DFT results

Crystal & Symmetry & System & expt. & Functional & Remark & Result \\
\hline
ordered In0.5Ga0.5As & Cm & - & - & SG4 & - & lowest zone-center optical phonon frequency (negative if imaginary) 36.84 cm⁻¹ \\
MgCu2SiTe3Se & Cm & - & - & PBEsol+U & doubtful & electron band mass 0.14 m_e \\
RuPdP & F-43m & - & - & GGA-PBEsol & - & elastic Debye temperature θ_D 435.6 K \\
ordered Cd0.25Zn0.75O & P-43m & - & - & GGA-PBEsol & - & ΔH_f -1.33 eV per atom \\
Cl2 I1 K1 & R-3m & - & - & LDA (VWN) & - & harmonic average of the effective mass of holes over crystal directions 1.410 m_e \\
As3 B4 P1 & P-43m & - & - & GFN1-xTB (tight binding) & - & electron band mass 0.36 m_e \\
As1 La4 P1 Sb2 & P2/m & - & - & GGA-PBEsol & - & volume per atom 30.4 A^3/atom \\
HgCP2 & P21/c & - & - & r2SCAN+rVV10 & - & ΔH_f 0.62 eV per atom \\
Cu1 Lu1 O2 & R-3m & - & - & r²SCAN & - & ΔH_f -2.60 eV per atom \\
Ge1 Mg1 O3 & R32 & - & Ge1 Mg1 O3 (R-3): highest zone-centre phonon = 722 cm⁻¹ (powder, Raman and infrared spectroscopy) & PET-OMAD-S (machine-learned potential) & without LO-TO splitting & ω_max(Γ) 706 cm⁻¹ \\
MgCd2HgSe4 & I-42m & -1.2% biaxial strain in the (001) plane & - & GGA-PBEsol & without LO-TO splitting & ω_max(Γ) 286 cm⁻¹ \\
Ge2 Si3 Sn1 & P3m1 & -2.4% uniaxial strain along [0001] & - & HSE & - & unit cell dimension a 4.038 Å; unit-cell edge length c 9.681 Å; D_calc 4.231 g/cc; average nearest-neighbour interatomic distance 2.405 Å; shortest Si–neighbor distance in the first coordination shell 2.352 Å; maximum distance from Si to its first-shell neighbors 2.556 Å \\
Al3 Pt2 Sc1 & P6/mmm & - & - & r2SCAN+SOC & - & ΔH_f -0.98 eV per atom \\
ordered Sn0.125Ge0.125Si0.75 & Cm & - & - & LDA & - & volume per atom 21.5 A^3/atom \\
As1 Ga1 In3 N3 & P3m1 & - & - & PET-OMAD-S (machine-learned potential) & - & shear modulus (VRH average) 24.35 GPa; polycrystalline Young's modulus (Hill) 67.54 GPa; elastic modulus C11 126.3 GPa; elastic modulus C12 77.54 GPa; elastic modulus C13 80.57 GPa; elastic modulus C33 178.5 GPa \\
Nb5 Ru1 & P4/mmm & - & - & GGA-PBEsol & - & bulk modulus K 208 GPa \\